Calculated properties

Crystal & Space group & Case & Functional & Remark & Result & experiment \\
\hline
Zn2MgTe3 & Pmm2, no. 25 & neutral Zn self-interstitial, 24 atoms per supercell & HSE06@PBE & doubtful & calculated widest gap near the Fermi level 0.913 eV & - \\
Sn2S3Se & Cm, no. 8 & - & LDA & doubtful & hole mass (harmonic mean over directions) 0.572 m_e & - \\
rock-salt rubidium bromide & Fm-3m, no. 225 & (1 1 0) facet, 14.9 Å thick & r²SCAN & - & electron affinity 1.26 eV & - \\
PdNiGeSi & Pm, no. 6 & - & PBE & doubtful: it includes the strain energy of another functional's geometry & energy of mixing from Ni2GeSi and Pd2GeSi in the Pmc21 structure 40.21 meV/atom & - \\
Al2GaN3 & Cm, no. 8 & neutral Ga vacancy (site 2 of 2), relative to the pure elements, supercell of 24 atoms & PBE & - & formation energy 7.05 eV & - \\
MoWTaSi6 & Cm, no. 8 & neutral interstitial H atom, 27 atoms per supercell & r²SCAN & - & largest shift of a host atom 0.121 Å & - \\
Ge2TeSe & R3m & - & PBEsol & - & shear modulus (Hill average) 32.40 GPa; Young's modulus (Hill average) 79.04 GPa; elastic constant C11 111.2 GPa; elastic constant C12 23.45 GPa; elastic constant C13 28.52 GPa & - \\
α-copper indium selenide & - & (1 1 0) facet, 6.1 Å thick & PBE+D3 & - & ionization energy 5.09 eV & CuInSe2 (I-42d): ionisation energy = 5.65 eV (single crystal, (011) face, photoelectron spectroscopy) \\
PbSeO3 & P21/m & sheet, 3 layers & PBE+rVV10L & - & mean electron effective mass 0.47 m_e & - \\
Al2AsSb & P1, no. 1 & neutral As-on-Sb antisite (site 3 of 3), relative to the pure elements, supercell of 24 atoms & PBE & - & formation energy -0.70 eV & - \\
BFN & P4/mmm, no. 123 & Pb atom occupying a Ba lattice site, 1 of 6 replaced & HSE03 & not the ground state & net spin moment of the cell 14.99 μB; largest spin moment on one atom 4.028 μB & - \\
TiLi3NaSe4 & P-43m, no. 215 & - & HSE06 & - & calculated band gap 3.18 eV & - \\